1. orthorhombic copper germanium selenide (Cmc2_1, no. 36): DFT (PBEsol) formation enthalpy -0.22 eV per atom; vs experiment: Cu2GeSe3 (Cc): formation enthalpy -173.9 kJ/mol (powder, 298 K, EMF with a solid Cu+ electrolyte)
2. silicon carbide, phosphorus substitutional on silicon (P_{Si}) in a sheet, doped with 6.25% phosphorus: WC ionization potential 3.06 eV